First-principles data

Crystal	Symmetry	System	experiment	Theory	Remark	Result
Mn₃Nb₂Ti	P4/mmm, no. 123	-	-	LDA	-	electronic density of states near the Fermi level (within about 0.4 eV) 0.701 states/eV per atom
Si₃Ti₂	Fmmm, no. 69	Sc incorporated on the Ti sublattice (11-fold site), 1 out of 12	-	HSE06	-	electronic density of states near the Fermi level (within about 0.4 eV) 0.273 states/eV per atom
face-centered cubic cobalt metal	-	-	Co (cubic close-packed (fcc), nanocrystalline, Fm-3m): ordered moment 1.8 μB (film, 21.6 nm, for Co, 300 K, SQUID magnetometry)	r²SCAN	-	electronic density of states near the Fermi level (within about 0.4 eV) 0.742 states/eV per atom; near-EF spin polarization -66.08 %; largest local magnetic moment (spin contribution) 1.874 Bohr magnetons
cupric sulfide (CuS)	F-43m, no. 216	-	-	HSE06	-	electronic density of states near the Fermi level (within about 0.4 eV) 0.628 states/eV per atom
Ag₃Au₁₃	Amm2, no. 38	-	-	PBEsol	doubtful	electronic density of states near the Fermi level (within about 0.4 eV) 0.272 states/eV per atom
Ta2CrWN2	P4mm	-	-	PBEsol	-	electronic density of states near the Fermi level (within about 0.4 eV) 0.305 states/eV per atom; VRH shear modulus G 188.3 GPa; VRH Young's modulus 476.0 GPa; mixing energy relative to TaCrN and TaWN in the P4/nmm structure -9.034 meV per atom; Poisson's ratio (Voigt–Reuss–Hill average) 0.264; longitudinal acoustic velocity (polycrystalline average) 6.252 km/s
AlCTi₃	R-3m, no. 166	Cr incorporated on the Al sublattice, 1 out of 7	-	r2SCAN+rVV10	-	electronic density of states near the Fermi level (within about 0.4 eV) 0.586 states/eV per atom
ordered Hf₀.₅Zr₀.₅Ir₃	P4/mmm, no. 123	-	-	PBEsol	-	electronic density of states near the Fermi level (within about 0.4 eV) 0.729 states/eV per atom
HfS₆VZr	R3, no. 146	neutral Zr vacancy, 36-atom supercell	-	rVV10	-	electronic density of states near the Fermi level (within about 0.4 eV) 0.246 states/eV per atom; M_tot per cell 0.000 Bohr magnetons; largest local magnetic moment (spin contribution) 0.000 Bohr magnetons
HfS₂SnTe₂	Cm, no. 8	Sb incorporated on the Te sublattice (site 3 of 3), 1 out of 12	-	PBEsol	doubtful: this method may have relaxed the cell to another structure than the given one	electronic density of states near the Fermi level (within about 0.4 eV) 0.305 states/eV per atom
ordered Y₄Ge₂.₅Sn₀.₅	I-4, no. 82	-	-	HSE06	-	electronic density of states near the Fermi level (within about 0.4 eV) 0.337 states/eV per atom
HfSe₈TaZr₂	P2/m, no. 10	Sb incorporated on the Se sublattice (site 3 of 4), 1 out of 16	-	r2SCAN+rVV10	-	electronic density of states near the Fermi level (within about 0.4 eV) 0.257 states/eV per atom
delafossite PdCoO2	R-3m	C substituting for O, 1 in 14	-	r²SCAN	-	electronic density of states near the Fermi level (within about 0.4 eV) 0.258 states/eV per atom; near-EF spin polarization -21.69 %; M_tot per cell 1.571 Bohr magnetons; largest local magnetic moment (spin contribution) 0.398 Bohr magnetons
Ga₅HfRu	P4/mmm, no. 123	neutral antisite Ru on the Ga sublattice (11-fold site), 28-atom supercell	-	HSE06	-	electronic density of states near the Fermi level (within about 0.4 eV) 0.348 states/eV per atom
Ge₅Sn	Pmm2, no. 25	-	-	r²SCAN	-	electronic density of states near the Fermi level (within about 0.4 eV) 0.039 states/eV per atom
Hf₅In₂Nb	C2/m, no. 12	Sn incorporated on the In sublattice, 1 out of 8	-	r2SCAN+rVV10+SOC	-	electronic density of states near the Fermi level (within about 0.4 eV) 0.801 states/eV per atom
GaHf₄N₂Sn	P-6m2, no. 187	neutral O at an interstitial site, 32-atom supercell	-	HSE06	-	electronic density of states near the Fermi level (within about 0.4 eV) 0.277 states/eV per atom
Al₂Ba₂CaPt₇	C2/m, no. 12	Ga incorporated on the Al sublattice, 1 out of 6	-	HSE06	-	electronic density of states near the Fermi level (within about 0.4 eV) 0.287 states/eV per atom
AgAu₃	P6₃/mmc, no. 194	-	-	TM	doubtful	electronic density of states near the Fermi level (within about 0.4 eV) 0.238 states/eV per atom
Mo₂S₈WZr	P3m1, no. 156	-	-	rVV10	-	electronic density of states near the Fermi level (within about 0.4 eV) 0.155 states/eV per atom
Sn4AsSeS2	P2/m	neutral S vacancy (site 1 of 2), 32-atom cell	-	HSE12	-	electronic density of states near the Fermi level (within about 0.4 eV) 0.223 states/eV per atom
Heusler CeCu₂In	-	neutral In vacancy, 32-atom supercell	-	PBEsol	-	electronic density of states near the Fermi level (within about 0.4 eV) 2.277 states/eV per atom; near-EF spin polarization 24.19 %; largest local magnetic moment (spin contribution) 0.318 Bohr magnetons
Pd₂SnSr₅	Fmmm, no. 69	Pb incorporated on the Sn sublattice, 1 out of 4	-	SG4	-	electronic density of states near the Fermi level (within about 0.4 eV) 0.562 states/eV per atom
Hf2BTe	R-3m	neutral B vacancy, 28-atom cell	-	optB88-vdW	-	electronic density of states near the Fermi level (within about 0.4 eV) 0.424 states/eV per atom